DFT results

CeIn3 (Pm-3m); DFT-HSE06; lattice constant a: 4.727 Å; vs measured: a = 4.687 Å
LuFe2O4 (R-3m); optB86b-vdW; lattice constant a: 3.408 Å; lattice constant c: 25.102 Å; vs measured: a = 3.433 Å ((1,1)-type)
matlockite-type BaClF (#129); HSE06+D3; lattice constant a: 4.347 Å; lattice constant c: 7.187 Å; vs measured: a = 4.394 Å
C15 Fe₂Lu; r2SCANh; lattice constant a: 7.321 Å; vs measured: a = 7.217 Å
OsO₄ (#15); DFT-HSE06; lattice constant a: 10.028 Å; lattice constant b: 5.000 Å; lattice constant c: 9.310 Å; cell angle β: 116.38 degrees
BIBO (BiB₃O₆); vdW-DF3-opt2; lattice constant a: 7.239 Å; lattice constant b: 4.856 Å; lattice constant c: 6.525 Å; cell angle β: 104.72 degrees; vs measured: a = 7.12, b = 4.995, c = 6.508 Å (four-circle X-ray diffraction, on the paper's own axes)
CsTa3O6(SeO3)2 (P-3m1); revTPSS; lattice constant a: 5.566 Å; lattice constant c: 10.911 Å; vs measured: a = 5.515, c = 10.571 Å (293 K, diffraction)
La4Ni3O10 (Cmce); RPBE; lattice constant a: 5.465 Å; lattice constant b: 28.475 Å; lattice constant c: 5.599 Å; vs measured: a = 5.413, b = 27.96, c = 5.462 Å (diffraction, on the paper's own axes)
KSb (#14); r2SCAN-L; lattice constant a: 7.203 Å; lattice constant b: 6.964 Å; lattice constant c: 13.420 Å; cell angle β: 115.00 degrees; vs measured: a = 7.156, b = 6.917, c = 13.355 Å (diffraction, on the paper's own axes)
spinel Cr₂HgS₄; SCAN; lattice constant a: 10.269 Å; vs measured: a = 10.206 Å (spinel)
Tl3VS4 (I-43m); RPBE; lattice constant a: 7.909 Å; vs measured: a = 7.497 Å (cubic)
Sr2SnSe5 (P21212); MS2; lattice constant a: 12.160 Å; lattice constant b: 16.586 Å; lattice constant c: 8.657 Å; vs measured: a = 12.057, b = 16.583, c = 8.639 Å (293 K, diffraction, on the paper's own axes)
Sn2P2S6 (Pc); vdW-DF3-opt2; lattice constant a: 6.561 Å; lattice constant b: 7.439 Å; lattice constant c: 11.240 Å; cell angle β: 124.24 degrees; vs measured: a = 9.378, b = 7.488, c = 6.513 Å (ferroelectric monoclinic Pn, Pn setting, x-ray diffraction, on the paper's own axes)
SnBaS₂ (#14); r2SCAN+D3; lattice constant a: 6.104 Å; lattice constant b: 12.172 Å; lattice constant c: 6.265 Å; cell angle β: 97.08 degrees; vs measured: a = 6.092, b = 12.162, c = 6.246 Å (monoclinic, P21/c setting, powder XRD, on the paper's own axes)
D024 TiPd3 (P63/mmc); OFR2; lattice constant a: 5.478 Å; lattice constant c: 8.944 Å; vs measured: a = 5.489, c = 8.964 Å (DO24)
Ag₂Y (#139); BLYP; lattice constant a: 3.848 Å; lattice constant c: 9.316 Å; vs measured: a = 3.701, c = 9.201 Å (MoSi2 type)
cubic perovskite MgKF₃; r2SCAN+D3; lattice constant a: 3.963 Å; vs measured: a = 4.01 Å (E2_1 (perovskite type))
monoclinic GeP; r2SCAN-L; lattice constant a: 16.209 Å; lattice constant b: 3.636 Å; lattice constant c: 9.569 Å; cell angle β: 105.96 degrees; vs measured: a = 15.14, b = 3.638, c = 9.19 Å (on the paper's own axes)
ZrGeTe₄ (#36); rVV10; lattice constant a: 4.071 Å; lattice constant b: 16.324 Å; lattice constant c: 11.236 Å; vs measured: a = 3.986, b = 15.95, c = 11.021 Å (orthorhombic layered, single crystal XRD, on the paper's own axes)
Sn2P2Se6 (P21/c); vdW-DF2 (remark: it relaxed far from the starting structure); lattice constant a: 7.295 Å; lattice constant b: 7.893 Å; lattice constant c: 12.536 Å; cell angle β: 124.13 degrees; vs measured: a = 6.808, b = 7.682, c = 11.667 Å (single crystal, 293 K, single-crystal X-ray diffraction, on the paper's own axes)
α-BeH₂; r2SCAN+rVV10; lattice constant a: 4.063 Å; lattice constant b: 8.906 Å; lattice constant c: 7.609 Å; vs measured: a = 4.16, b = 9.082, c = 7.707 Å (diffraction, on the paper's own axes)
Co₃Nb (#186); vdW-DF3-opt2; lattice constant a: 4.672 Å; lattice constant c: 15.303 Å
ζ-Fe2N-type V₂C; r2SCAN+rVV10; lattice constant a: 4.502 Å; lattice constant b: 5.729 Å; lattice constant c: 4.993 Å; vs measured: a = 4.57, b = 5.742, c = 5.026 Å (diffraction, on the paper's own axes)
PbTl₄Te₃ (#140); PBE+D3; lattice constant a: 8.833 Å; lattice constant c: 13.129 Å; vs measured: a = 8.84, c = 13.06 Å (tetragonal)
CsScSe₂O₆ (#62); LAK; lattice constant a: 17.614 Å; lattice constant b: 5.655 Å; lattice constant c: 7.030 Å; vs measured: a = 17.48, b = 5.604, c = 6.992 Å (298 K, diffraction, on the paper's own axes)
orthorhombic PbCsBr₃ (#62); B3LYP; lattice constant a: 8.621 Å; lattice constant b: 11.997 Å; lattice constant c: 8.382 Å; vs measured: a = 5.874 Å (perovskite, on the paper's own axes)
Ga₅Y₃O₁₂ garnet; DFT-r2SCAN; lattice constant a: 12.282 Å; vs measured: a = 12.27 Å (garnet)
Na2In2GeSe6 (Cc); DFT-PBEsol; lattice constant a: 12.614 Å; lattice constant b: 8.227 Å; lattice constant c: 12.787 Å; cell angle β: 108.81 degrees
B1 YbAs; optB88-vdW; lattice constant a: 5.788 Å; vs measured: a = 5.698 Å (diffraction)
berthierite (FeSb₂S₄); optB86b-vdW; lattice constant a: 11.179 Å; lattice constant b: 3.626 Å; lattice constant c: 13.565 Å; vs measured: a = 11.401, b = 3.758, c = 14.148 Å (diffraction, on the paper's own axes)
C15 Zn₂Zr; rVV10; lattice constant a: 7.430 Å; vs measured: a = 7.394 Å (MgCu2 type (C15))
perovskite CrSmO₃; revPBE+D3; lattice constant a: 5.542 Å; lattice constant b: 7.639 Å; lattice constant c: 5.335 Å; vs measured: a = 3.812 Å (perovskite, cubic or pseudocubic cell, on the paper's own axes)